Simulation summary

Hf2Nb2CN2 (space group Imm2) by DFT-PBEsol => Debye temperature ΘD from the average sound velocity 515.1 K
CaBi₂SO₃ (space group Cm, no. 8) by DFT (LDA) (remark: doubtful) => hole effective mass (harmonic mean over directions) 1.039 m0
Cd₃FeCu₂O₆ (space group C2/m, no. 12) by DFT-PBEsol => lowest zone-centre optic mode frequency (negative when imaginary) -154.8 cm-1
LuSi₂NbO₈ (space group I-4, no. 82) by DFT-PBEsol => average volume per atom 9.7 A^3/atom
Ti₂Sn₃S₄Se₆ (space group P3m1, no. 156) by r2SCAN+D3(BJ) => lowest zone-centre optic mode frequency (negative when imaginary) 13.57 cm-1
B1 ZnO, +5.4% shear deformation between [110] and [001] by DFT-PBEsol (remark: without LO-TO splitting) => maximum zone-center phonon frequency (no LO-TO splitting) 244 cm-1 [expt.: unstrained ZnO (P63mc): highest zone-centre phonon = 551.7 cm⁻¹ (single crystal, 10 K, inelastic neutron scattering)]
RbScF₂BrCl (space group I4/mmm, no. 139) by PET-MAD-S 1.6 (machine-learned potential) => polycrystalline shear modulus in the Voigt-Reuss-Hill approximation 21.74 GPa, Young's modulus E in the Hill approximation 55.59 GPa, maximum zone-centre phonon frequency ω_max of the modelled cell 560.2 cm-1, RbScF₂Cl₂–RbScF₂Br₂ mixing energy (P4/mmm endmembers as reference) 4.927 meV/atom, νH 0.279, longitudinal wave speed cL in a polycrystal 4.686 km s⁻¹
CdHg₅S₂Se₄ (space group P1, no. 1), under biaxial strain of -1% in the (001) plane by r2SCAN+D3(BJ) => ΔE vs. the undeformed cell 1.255 meV/atom, average in-plane normal stress (+ tensile, − compressive) -0.720 GPa
ZnCdSn2P2As2 (space group C2), +1% uniaxial strain along [001] by DFT-PBEsol => average volume per atom 25.0 A^3/atom
Ga₂AlP₂As (space group I-4m2, no. 119), -2.25% (001) biaxial strain, out-of-plane dimension fixed by hybrid DFT (HSE06) => calculated minimum direct energy gap 2.416 eV
WTiSiGe3 (space group Amm2) by DFT (r2SCAN) => electron-phonon coupling strength λ 0.328, electron mean free path (EMFP) at 300 K 9.735 nm
TlSb₂O₄Br (space group P4/mmm, no. 123) by GW (G₀W₀@PBE) => calculated minimum direct energy gap 2.529 eV, 50th-percentile optical transition energy 6.259 eV
NbGa (space group Cmcm, no. 63), under biaxial strain of -1.5% in the (010) plane by PBEsol+DMFT => calculated band gap 0.00 eV
ZrCu₂Cd (space group Fm-3m, no. 225), constrained to the ZrCu₂Ga lattice by hybrid DFT (HSE06) => lowest zone-centre optic mode frequency (negative when imaginary) 159.7 cm-1
Zr₂V₃Al (space group R-3m, no. 166) by DFT-PBEsol (remark: without LO-TO splitting) => maximum zone-center phonon frequency (no LO-TO splitting) 375 cm-1
ZnRhF₆ (space group R-3, no. 148) by DFT-PBEsol => average volume per atom 12.3 A^3/atom
CdZn3SnO6 (space group R3m) by DFT-PBEsol => average volume per atom 12.5 A^3/atom
Ga₃Al₂BP₆ (space group P3m1, no. 156) by hybrid DFT (HSE06) => lowest zone-centre optic mode frequency (negative when imaginary) 57.83 cm-1
c-Hf₃N₄ by hybrid DFT (HSE06) => calculated minimum direct energy gap 1.953 eV [expt.: band gap = 1.8 eV (cubic Th3P4 type, nearly direct; spectroscopy combined with theory, soft X-ray spectroscopy)]
W₃MoS₈ (space group P-6m2, no. 187) by rVV10 => lowest zone-centre optic mode frequency (negative when imaginary) 16.81 cm-1
MgPb₃Ga₄O₁₀ (space group P1, no. 1) by DFT (r2SCAN) => static relative permittivity 14.4
SiF4 (space group I-43m), at 8 GPa by PET-OMat-S+D3(BJ) (machine-learned potential) (remark: without LO-TO splitting) => maximum zone-center phonon frequency (no LO-TO splitting) 955 cm-1
TiTeHI (space group R3m), on the lattice of TiSeHI by PBE0 => calculated band gap 2.03 eV
AgZr₃ (space group I4/mmm, no. 139) by HISS => lowest zone-centre optic mode frequency (negative when imaginary) 51.95 cm-1
ZrMn2Co2Cu (space group Imm2) by DFT-PBEsol (remark: not the ground state) => Mn–neighbour distance averaged over the 6 closest atoms 2.336 Å
LaNi₂Ga (space group P6₃/mmc, no. 194) by r2SCAN+rVV10 => D(E) averaged from about 0.2 eV below to about 0.2 eV above EF 0.682 states/eV per atom
Mo₄ZnGaC₂ (space group P-6m2, no. 187) by r2SCAN+rVV10 => ΔEf -0.10 eV atom⁻¹
Ti₈Mo₂NiPt (space group I4/mmm, no. 139) by PET-OMAD-S (machine-learned potential) (remark: without LO-TO splitting) => maximum zone-center phonon frequency (no LO-TO splitting) 283 cm-1
Cu2HgBrCl2I (space group P1) by GFN1-xTB (tight binding) => average volume per atom 28.3 A^3/atom
CoRh3As4 (space group Pm) by DFT (r2SCAN) => D(E) averaged from about 0.4 eV below to about 0.4 eV above EF 0.473 states/eV per atom, maximum zone-centre phonon frequency ω_max of the modelled cell 286.7 cm-1, RhAs–CoAs mixing energy (Pnma endmembers as reference) 17.08 meV/atom
Rb2ZrCl2I4 (space group C2/m) by rMS-RPBEl => calculated band gap 2.30 eV
HfTeCl₂ (space group R3m, no. 160) by DFT-PBEsol (remark: without LO-TO splitting) => maximum zone-center phonon frequency (no LO-TO splitting) 341 cm-1